First-principles data

Experiment gives SrClF (P4/nmm) a C33 of 76.8 GPa (ultrasonic and Brillouin scattering), a C44 of 28.7 GPa (ultrasonic and Brillouin scattering) and a C66 of 31.5 GPa (ultrasonic and Brillouin scattering). According to vdW-DF3-opt2, matlockite-type SrClF (P4/nmm) has a stiffness matrix element C33 of 80.6 GPa, a stiffness matrix element C44 of 29.6 GPa and a stiffness matrix element C66 of 32.8 GPa.